With r²SCAN+rVV10, we obtain for Bi4CsSn3Ti9 (No. 187) a cell volume per atom of 24 Å³/atom.
Calculations on ordered In0.75Al0.25N (No. 31) with DFT (r2SCAN) yield a cell volume per atom of 14 Å³/atom.
Calculations on CuReO4 (I-4) with DFT (r2SCAN) yield a cell volume per atom of 23 Å³/atom.
Calculations on Y3Cu4Si4 (Immm) with DFT (r2SCAN) yield a cell volume per atom of 17 Å³/atom.
Calculations on Cu2Nb2Se3S (P21/c) (no spin) with r²SCAN+rVV10 yield a cell volume per atom of 18 Å³/atom.
With r²SCANh, we obtain for N8Sc6W (No. 225) a cell volume per atom of 12 Å³/atom.
Calculations on Zr6Pb2C3H4 (R-3m) with DFT (r2SCAN) yield a cell volume per atom of 14 Å³/atom.
Calculations on Pt2SiP6 (P21/c) with DFT (r2SCAN) yield a cell volume per atom of 16 Å³/atom.
Calculations on N3PdW2 (No. 187) with DFT (r2SCAN) yield a cell volume per atom of 11 Å³/atom.
When O5V2 (Pmmn) is measured, the volume is 12.65 Å³/atom (diffraction). With hybrid DFT (HSE06), we obtain for O5V2 (No. 59) a cell volume per atom of 14 Å³/atom.
Calculations on Th2Ir2Pt4Ga (C2/m) with DFT (r2SCAN) yield a cell volume per atom of 19 Å³/atom.
As measured, MoO3 (Pnma) has a volume of 12.69 Å³/atom (diffraction). Calculations on MoO3 (C2/c) with DFT (r2SCAN) yield a cell volume per atom of 15 Å³/atom.
Calculations on AsB6N4 (No. 147) with DFT (r2SCAN) yield a cell volume per atom of 10 Å³/atom.
With r²SCAN+U, we obtain for CrFe2O4 (No. 74) a cell volume per atom of 11 Å³/atom.
Calculations on HfSi5N8 (C2/m) with DFT (r2SCAN) yield a cell volume per atom of 11 Å³/atom.
With DFT (r2SCAN), we obtain for Ge17Y6 (No. 189) a cell volume per atom of 22 Å³/atom.
With DFT (PBEsol), we obtain for Nb7Zn2C6 (R-3m) a cell volume per atom of 13 Å³/atom.
Calculations on ZnRe2N4 (Pbcm) with DFT (r2SCAN) yield a cell volume per atom of 11 Å³/atom.
Calculations on Ba16OTe15 (No. 229) with r²SCAN+rVV10 yield a cell volume per atom of 42 Å³/atom.
With DFT (r2SCAN), we obtain for Li4HgGe2O7 (Cc) a cell volume per atom of 11 Å³/atom.
With DFT (r2SCAN), we obtain for Mo16NaO56TcZn6 (No. 1) a cell volume per atom of 18 Å³/atom.
Calculations on ordered Mg0.5Hg0.5In2Se4 (No. 81) with r²SCAN+rVV10 yield a cell volume per atom of 28 Å³/atom.
With DFT (r2SCAN), we obtain for Hf3ZrN2 (C2/m) a cell volume per atom of 16 Å³/atom.
Calculations on Ga2In4O9 (No. 12) with hybrid DFT (HSE06) yield a cell volume per atom of 13 Å³/atom.
Experiment gives PdTe2 (P-3m1) a volume of 23.90 Å³/atom (113 K, diffraction). Calculations on PdTe2 (Pnnm) with DFT (r2SCAN) yield a cell volume per atom of 26 Å³/atom.
With HSEsol, we obtain for ordered Mg0.5Hg0.5Te (No. 160) a cell volume per atom of 33 Å³/atom.
Measurements on BN (F-43m) find a volume of 5.91 Å³/atom (diffraction). With hybrid DFT (HSE06), we obtain for w-BN (No. 186) a cell volume per atom of 6 Å³/atom.
With DFT (r2SCAN), we obtain for KTe2 (No. 140) a cell volume per atom of 37 Å³/atom.
With DFT (r2SCAN), we obtain for As4Ni5Te2 (No. 164) a cell volume per atom of 17 Å³/atom.
Calculations on Ba24LaO25 (I4/m) with DFT (r2SCAN) yield a cell volume per atom of 21 Å³/atom.
Calculations on SrTiO2F (Pnma) with DFT (r2SCAN) yield a cell volume per atom of 13 Å³/atom.
With r²SCAN+rVV10, we obtain for Mg2FeRu3Os2Si8 (P-1) a cell volume per atom of 14 Å³/atom.